DFT results

We ran PBEsol on the (001) surface plane of monoclinic RhNbO4 (P2/c) (thickness t = 7.7 Å) and found that its workfunction is 5.70 eV.
When the point defect Zr_{Ca} in orthorhombic CaYAu2Ga4 (Amm2) (1 out of 4) is calculated with HSE06, the electronic DOS in a window of about ±0.4 eV centered on the Fermi energy is 0.254 states/eV per atom.
We ran HSEsol on tetragonal SrTiNiAs2 (I-4m2) (remark: doubtful) and found that its theoretical energy gap is 0.46 eV.
We ran r2SCAN on the point defect Na_{Si} in Heusler MnCo2Si (1 out of 8) and found that its ΔE_sub is 5.30 eV.
When a neutral Sc vacancy (next to 2 C and 1 O) in Sc8C3Se4O (R-3m) (32-atom cell) is calculated with r2SCAN, the electronic DOS in a window of about ±0.4 eV centered on the Fermi energy is 0.133 states/eV per atom.
When tetragonal Sc4TiN4 (I4/m) is calculated with HISS, the electronic DOS in a window of about ±0.2 eV centered on the Fermi energy is 0.312 states/eV per atom.
We ran r²SCAN+rVV10 on orthorhombic Zr3Ti5PN7 (C222) (middle dopant pair) and found that its electronic DOS in a window of about ±0.4 eV centered on the Fermi energy is 0.455 states/eV per atom.
When the neutral point defect V_{O} in rhombohedral Ba2TlNbO6 (R-3) (simulation box of 30 atoms) is calculated with PBEsol, the theoretical largest E_g near the Fermi energy is 1.837 eV and the theoretical energy of the lowest unoccupied state relative to the highest occupied state is 1.837 eV.
When the (100) surface plane of tetragonal HfZrNb2Sn2 (I4mm) (thickness t = 4.0 Å) is calculated with HSE06, the electronic DOS in a window of about ±0.2 eV centered on the Fermi energy is 0.986 states/eV per atom.
When the (10-10) surface of La2Fe3 (P-3m1) (7.0 Å film) is calculated with HSE06, the magnetization M is 1.20 μB per atom.
When Se substituting for P (9-fold site) in Mn3Ru3ZnP4 (P-6m2) (1 in 12) is calculated with vdW-DF2 (remark: doubtful: it includes the strain energy of another functional's geometry), the ΔE_sub is 1.76 eV.
When orthorhombic Cs4CuAg3O4 (Fmm2) is calculated with HSE06, the calculated density is 5.018 g/cm^3, the mean nearest-neighbor separation is 2.303 angstrom, the cell parameter a is 6.207 angstrom, the unit cell dimension b is 14.26 angstrom, the cell parameter along the c axis is 14.70 angstrom and the mean separation ⟨d⟩ between silver and its 2 closest neighbors is 2.058 angstrom.
We ran HISS+SOC on a two-dimensional (2D) nanosheet of monoclinic PbGeI4 (C2/m) (1L nanosheet) and found that its theoretical energy gap is 2.72 eV.
We ran r2SCAN on a neutral P vacancy (site 5 of 6) in In3AlP3As (R3m) (48-atom cell) (remark: doubtful: the moment doesn't fit the electron count, so bands are partly filled on this k-mesh) and found that its total spin magnetic moment of the cell is 0.875 μB and its maximum local spin moment is 0.157 μB.
We ran r²SCAN+SOC on Sb substituting for Te (next to 2 Pb and 4 Sn) in PbSn3Te4 (Cmmm) (1 in 16) (remark: doubtful: it includes the strain energy of another functional's geometry) and found that its ΔE_sub is 0.85 eV.
We ran rev-vdW-DF2 on the neutral point defect V_{Se} in tetragonal Hg3ZnSe4 (I-42m) (32-atom supercell, referenced to the pure elements) (remark: doubtful: it includes the strain energy of another functional's geometry) and found that its defect formation energy is 1.33 eV.
When Lu substituting for Sn in IrSn (P-3m1) (1 in 18) is calculated with HSE06, the ΔE_sub is -0.81 eV.
We ran r2SCAN on Mn2Ga2AlIn (Amm2) (remark: doubtful) and found that its G_VRH is 44.03 GPa, its VRH Young's modulus is 105.5 GPa, its mixing energy relative to MnGaAl and MnGaIn in the Amm2 structure is 30.26 meV atom⁻¹, its isotropic Poisson ratio (VRH) is 0.198, its longitudinal sound velocity v_l (polycrystalline) is 4.369 km s⁻¹ and its transverse elastic wave velocity in the polycrystal is 2.682 km s⁻¹.
We ran r²SCAN-L on the neutral point defect V_{Sr} (18-fold site) in monoclinic Sr5Ga9 (C2/m) (42-atom host supercell, Sr-rich regime) (remark: doubtful: it includes the strain energy of another functional's geometry) and found that its defect formation energy is 1.04 eV.
When orthorhombic In4BiP3 (Imma) is calculated with PBEsol, the volume per atom is 29.8 A^3/atom.
When Nb substituting for Ti (12-fold site) in Ti6Ga2C (P4/mmm) (1 in 24) is calculated with PET-MAD-S 1.6 (machine-learned potential), the ΔE_sub is 0.13 eV.
When the (100) surface plane of tetragonal YVGe (P4/nmm) (thickness t = 5.8 Å) is calculated with LDA, the magnetization M is 0.00 μB per atom.
When the point defect Cd_{Ca} in hexagonal CaHf3N4 (P63/mmc) (1 out of 6) is calculated with r2SCAN, the ΔE_sub is 3.44 eV.
When rhombohedral CrTa2NbC4 (R3m) is calculated with PBEsol+DMFT, the maximum long-time d-shell magnetic moment in the paramagnetic phase is 1.477 μB and the largest instantaneous d-electron local moment is 2.327 μB.
We ran r2SCAN on the neutral point defect V_{In} in tetragonal Sc3CoIn2 (P4/mmm) (24-atom supercell, referenced to the pure elements) and found that its defect formation energy is 2.13 eV.
When Pb3O4 (Pbam) is calculated with SevenNet-0 (machine-learned potential), the volume per atom is 18.0 A^3/atom. Measurements on Pb3O4 (P42/mbc) find a volume of 18.20 Å³/atom (293 K, diffraction).
We ran MS1 on the neutral point defect V_{Se} (site 8 of 8) in a sheet of Hf4ZrSe8Te2 (simulation box of 30 atoms) and found that its workfunction is 4.68 eV.
We ran PBEsol on the neutral point defect Y_{Ni} (site 3 of 4) in monoclinic Y3PtNi8 (Cm) (36-atom supercell, referenced to the pure elements) (remark: doubtful: it relaxed to a cell whose proportions differ from the given one's by over 8%) and found that its defect formation energy is 1.50 eV.
When Fe2PtNi4 (Cm) is calculated with HSE06 (remark: doubtful: it includes the strain energy of another functional's geometry), the heat of formation is -0.25 eV/atom.
When the (11-20) surface plane of rhombohedral Ti2SnN (R3m) (thickness t = 6.1 Å) is calculated with PBEsol, the workfunction is 3.71 eV.
We ran PBEsol on the (100) surface plane of tetragonal LaIr2SnSb (P4/nmm) (thickness t = 8.8 Å) and found that its workfunction is 4.06 eV.
We ran v2-sregTM on the neutral point defect Ru_{i} in tetragonal Zr2RuGe2 (P4/mbm) (simulation box of 30 atoms) and found that its electronic DOS in a window of about ±0.4 eV centered on the Fermi energy is 0.461 states/eV per atom.